{"compound": "InGaNSb", "space_group": "P3m1", "method": "PBE", "volume [Å³/atom]": 21.1}
{"compound": "tetragonal ZnMgF4", "space_group": "P-42_1m", "system": "+3% biaxial strain in the (001) plane", "method": "PET-OMat-S (machine-learned potential)", "energy relative to the unstrained cell [meV/atom]": 8.811, "mean in-plane stress, positive in tension [GPa]": 3.794}
{"compound": "trigonal ReWS3Te", "space_group": "P3m1", "method": "PBE", "magnetic moment [μB/atom]": 0.05}
{"compound": "rhombohedral Ti2NiMnO6", "space_group": "R3", "method": "HSEsol", "largest spin moment on one atom [μB]": 4.504}
{"compound": "Zn2AsI", "space_group": "R3m", "system": "+2% biaxial strain in the (0001) plane", "method": "PBEsol", "energy relative to the unstrained cell [meV/atom]": 7.090, "mean in-plane stress, positive in tension [GPa]": 2.136}
{"compound": "Co4N", "space_group": "Pm-3m", "system": "on the lattice of Mn4N", "method": "LDA", "density of states at the Fermi level [states/eV per atom]": 1.563, "spin polarisation near the Fermi level [%]": -80.38, "largest spin moment on one atom [μB]": 1.851, "measured": "Co4N (Pm-3m): ordered moment 1.48 μB (film, for Co, 300 K, XMCD)"}
{"compound": "monoclinic ZrCu", "space_group": "Cm", "system": "+1.6% uniaxial strain along [100]", "method": "PBEsol", "lattice constant a [Å]": 6.531, "lattice constant b [Å]": 8.134, "lattice constant c [Å]": 5.256, "density [g/cm³]": 7.588, "mean distance to the nearest neighbour [Å]": 2.606, "shortest distance from Zr to its first shell of neighbours [Å]": 2.665, "measured": "unstrained ZrCu (amorphous, metallic glass): density 7.33 g/cm³"}
{"compound": "anti-Ruddlesden-Popper Ca4Sb2O", "space_group": "I4/mmm", "system": "-3% biaxial strain in the (001) plane", "method": "PET-OMat-S (machine-learned potential)", "remark": "without LO-TO splitting", "highest zone-center phonon [cm-1]": 393}
{"compound": "Si3Ge2Sn", "space_group": "P3m1", "method": "GW (G0W0 from PBE)", "computed smallest direct gap [eV]": 0.627}
{"compound": "PtSe2", "system": "nanosheet", "method": "PBEsol", "electron effective mass [m_e]": 0.28}
{"compound": "trigonal ZnCdTe2", "space_group": "P3m1", "system": "+1.5% biaxial strain in the (0001) plane", "method": "bond-order (force field)", "remark": "without LO-TO splitting", "highest zone-center phonon [cm-1]": 222}
{"compound": "monoclinic Sn4Se5S3", "space_group": "Cm", "system": "-1% biaxial strain in the (010) plane", "method": "r2SCAN", "energy relative to the unstrained cell [meV/atom]": 1.635, "mean in-plane stress, positive in tension [GPa]": -0.936}
{"compound": "WMoAl10", "space_group": "P312", "method": "MACE-MPA-0 (machine-learned potential)", "elastic constant C44 [GPa]": 76.74}
{"compound": "T′-CuLa2O4", "space_group": "I4/mmm", "system": "+1.5% uniaxial strain along [100]", "method": "PBE+D3", "energy relative to the unstrained cell [meV/atom]": 1.392, "uniaxial stress, positive in tension [GPa]": 2.128}
{"compound": "rhombohedral WNb2TaP4", "space_group": "R3m", "method": "PET-OMAD-S (machine-learned potential)", "lowest optical phonon at the zone centre (negative if imaginary) [cm⁻¹]": 74.72}
{"compound": "trigonal Mo4SSe5Te2", "space_group": "P3m1", "system": "P3m1 order with 12% unlike pairs", "method": "GLLB-SC", "electron effective mass [m_e]": 0.63}
{"compound": "orthorhombic Cs2Ge2Br3I3", "space_group": "Pmmm", "system": "at 1.5 GPa", "method": "HSE06@PBE", "computed band gap [eV]": 0.83}
{"compound": "trigonal Al2Ni", "space_group": "P-3m1", "method": "PBEsol", "computed band gap [eV]": 0.00}
{"compound": "monoclinic Cs2PNO6", "space_group": "Pm", "method": "PBEsol", "shortest distance from Cs to its first shell of neighbours [Å]": 2.993, "longest distance from Cs to its first shell of neighbours [Å]": 3.663}
{"compound": "orthorhombic SnSi2Ge3", "space_group": "C222", "system": "+2% biaxial strain in the (001) plane, other dimensions held", "method": "PBEsol", "mean distance to the nearest neighbour [Å]": 2.484, "shortest distance from Ge to its first shell of neighbours [Å]": 2.451, "longest distance from Ge to its first shell of neighbours [Å]": 2.625}
{"compound": "trigonal PtNiAsI", "space_group": "P3m1", "system": "at 6 GPa", "method": "PBE", "lattice constant a [Å]": 3.776, "lattice constant c [Å]": 6.073, "density [g/cm³]": 10.09, "mean distance to the nearest neighbour [Å]": 2.543, "shortest distance from I to its first shell of neighbours [Å]": 2.657, "longest distance from I to its first shell of neighbours [Å]": 2.657}
{"compound": "BaBeS2", "space_group": "P3m1", "method": "PET-OMat-S+D3(BJ) (machine-learned potential)", "volume [Å³/atom]": 24.9}
{"compound": "rock salt SrSe", "space_group": "Fm-3m", "system": "+2.4% uniaxial strain along [001], other dimensions held", "method": "revPBE", "hole mass (harmonic mean over directions) [m_e]": 0.439}
{"compound": "fcc Ru", "method": "AM05", "volume [Å³/atom]": 13.3, "measured": "Ru (P63/mmc): volume 13.57 Å³/atom (diffraction)"}